Calculated properties

Calculations on AuCdSn (#216) with DFT (r2SCAN) yield a volume of 23.4 Å³/atom. Calculations on CoSn2 (#140) with optB88-vdW yield a volume of 18.6 Å³/atom. In experiments on it, the volume is 18.42 Å³/atom (diffraction). Calculations on As2CsMg4P (#123) (ε_biax = +1% in the (100) plane) with hybrid DFT (HSE06) yield a volume of 26.9 Å³/atom. With PET-OMAD-S (machine-learned potential), we obtain for wurtzite CSi a volume of 10.4 Å³/atom. When CSi (P63mc) is measured, the volume is 10.34 Å³/atom (diffraction). With PBEsol+D3(BJ), we obtain for AgLaMg5 (#123) a volume of 23.6 Å³/atom. With SCAN, we obtain for Ga3Mg (#221) a volume of 17.3 Å³/atom. Calculations on InN6Sc2Y3 (#123) with HSE12 yield a volume of 13.2 Å³/atom. Calculations on LiS2Y (#166) with DFT (r2SCAN) yield a volume of 20.3 Å³/atom.